Calculated properties

formula & symmetry & system & measured & method & remark & result \\
\hline
MoGeSi & No. 107 & - & - & MACE-MPA-0 (machine-learned potential) & - & lowest optical phonon at the zone centre (negative if imaginary) 177.6 cm⁻¹ \\
PbGeF2I2 & No. 166 & - & - & rev-vdW-DF2 & - & volume 25.7 Å³ per atom \\
GaYN2 & P-4m2 & - & - & GGA-PBE & - & calculated smallest direct gap 1.662 eV \\
Li5NCl2 & R-3m & - & - & r2SCAN meta-GGA & - & volume 13.5 Å³ per atom \\
GaAlBAs3 & P3m1 & -0.8% biaxial strain in the (0001) plane & - & DFT-LDA & - & volume 19.1 Å³ per atom \\
Ba2PtAuAs2 & P-6m2 & -0.75% biaxial strain in the (11-20) plane & - & GGA-PBE & - & strain normal to the (11-20) plane 0.562 % \\
α-Sn & Fd-3m & - & bulk modulus = 42.5 GPa (semiconducting form) & GGA-PBEsol & - & bulk modulus 42 GPa \\
Cu6PtCo & No. 187 & (0001)-plane biaxial strain: -0.75% & - & EAM (force field) & - & volume 11.5 Å³ per atom \\
rock-salt RbI & Fm-3m & at 3 GPa & RbI (Fm-3m) at ambient pressure: a = 7.34 Å (298 K); RbI (cubic, Fm-3m) at ambient pressure: density = 3.551 g/cm³ (single crystal, 300 K) & r2SCAN meta-GGA & - & lattice constant a 6.985 Å; density 4.138 g/cm³; mean distance to the nearest neighbour 3.493 Å; shortest distance from Rb to its first shell of neighbours 3.493 Å; longest distance from Rb to its first shell of neighbours 3.493 Å; change in volume -16.02 % \\
Y3Si2Br & P-3m1 & - & - & PET-OMAD-S (machine-learned potential) & - & volume 24.8 Å³ per atom \\
GeBi2STe3 & - & 2D sheet & - & PET-OMat-S (machine-learned potential) & - & mean in-plane Young's modulus of the sheet 55.22 N/m \\
Ta2LiRbO6 & No. 155 & - & - & PET-MAD-S 1.6 (machine-learned potential) & - & volume 12.5 Å³ per atom \\
CoFeB2 & No. 11 & uniaxial [010] strain of -0.75% & - & GGA-PBE & - & lattice constant a 3.968 Å; lattice constant b 2.986 Å; lattice constant c 5.292 Å; density 7.225 g/cm³; mean distance to the nearest neighbour 1.957 Å; shortest distance from B to its first shell of neighbours 1.801 Å \\
CsAsF6 & No. 148 & - & - & PET-OMAD-S (machine-learned potential) & - & lowest optical phonon at the zone centre (negative if imaginary) 55.39 cm⁻¹ \\
PbAgAuCo & No. 166 & 5 GPa & - & GGA-PBE & - & density of states within about 0.2 eV of the Fermi level 0.881 states/eV per atom; spin polarisation near the Fermi level -65.02 %; largest spin moment on one atom 1.417 μB \\
In3SbSe6 & - & 2D sheet, in the Bi3SbSe6 lattice & - & HSE03 & - & calculated smallest direct gap 1.572 eV \\
SnSi5Ge6 & No. 6 & uniaxial [100] strain of +1.6% & - & r2SCAN meta-GGA & doubtful: the k-points may have missed a band edge, or a crossing of bands & electron effective mass 0.36 electron masses \\
AsInS2Te & Imm2 & - & - & optB86b-vdW & - & calculated band gap 0.25 eV \\
luzonite-type In0.25Ga0.75As & - & - & - & DFT-LDA & without LO-TO splitting & highest zone-center phonon 260 cm⁻¹ \\
Zr2Hf2C3N & No. 166 & (0001)-plane biaxial strain: +0.5% & - & GGA-PBEsol & - & volume 12.4 Å³ per atom \\
W5Ge3 & No. 193 & (0001)-plane biaxial strain: +2.25% & - & r2SCAN meta-GGA & - & calculated band gap 0.00 eV \\
Pd2Ge & Pnma & - & - & GGA-PBEsol & - & density of states within about 0.4 eV of the Fermi level 0.229 states/eV per atom \\
SnZrBa2O6 & No. 123 & +2% [110] uniaxial strain, lateral dimensions fixed & - & GGA-PBEsol & - & mean distance to the nearest neighbour 2.252 Å; shortest distance from Zr to its first shell of neighbours 2.079 Å; longest distance from Zr to its first shell of neighbours 2.115 Å \\
β-Si3N4 & - & (0001)-plane biaxial strain: -1.6% & - & r2SCAN meta-GGA & - & energy relative to the unstrained cell 9.961 meV/atom; mean in-plane stress, positive in tension -9.733 GPa \\